{"formula": "rhombohedral ordered AlP0.5As0.5", "sg": "R3m", "case": "at 1 GPa", "xc": "GFN1-xTB (tight binding)", "volume per atom [Å^3/atom]": 21.2}
{"formula": "paraelectric lithium niobate", "xc": "DFT-PBEsol", "volume per atom [Å^3/atom]": 10.6, "expt.": "volume 10.29 Å³/atom (diffraction)"}
{"formula": "rock-salt LaSe", "sg": "Fm-3m", "xc": "DFT-PBEsol", "volume per atom [Å^3/atom]": 27.3, "expt.": "volume 27.60 Å³/atom (diffraction)"}
{"formula": "rhombohedral NiCoSi4", "sg": "R-3m", "case": "+1% biaxial strain in the (0001) plane", "xc": "GFN1-xTB (tight binding)", "volume per atom [Å^3/atom]": 14.3}
{"formula": "trigonal MoNbS4", "sg": "P-3m1", "case": "-0.8% biaxial strain in the (0001) plane", "xc": "PBE+D3(BJ)", "volume per atom [Å^3/atom]": 17.7}
{"formula": "rhombohedral SnHg2NiLi4", "sg": "R3m", "xc": "PET-OMat-S (machine-learned potential)", "volume per atom [Å^3/atom]": 16.8}
{"formula": "trigonal WNbC", "sg": "P3m1", "case": "-0.5% uniaxial strain along [11-20]", "xc": "DFT-PBEsol", "volume per atom [Å^3/atom]": 13.0}
{"formula": "trigonal AlBaSiH", "sg": "P3m1", "xc": "revPBE", "volume per atom [Å^3/atom]": 21.8}
{"formula": "cubic Mn2RbKF6", "sg": "Fm-3m", "case": "+1.5% biaxial strain in the (001) plane", "xc": "CHGNet 0.3.0+D3(BJ) (machine-learned potential)", "volume per atom [Å^3/atom]": 15.7}
{"formula": "GaAlCO", "sg": "P3m1", "case": "+3.6% uniaxial strain along [0001]", "xc": "PBE+D3(BJ)", "volume per atom [Å^3/atom]": 12.2}
{"formula": "orthorhombic Pb2SbNbO6", "sg": "Amm2", "xc": "DFT-PBE", "volume per atom [Å^3/atom]": 19.3}
{"formula": "orthorhombic Al3AsSb2", "sg": "Imm2", "xc": "DFT-PBEsol", "volume per atom [Å^3/atom]": 26.9}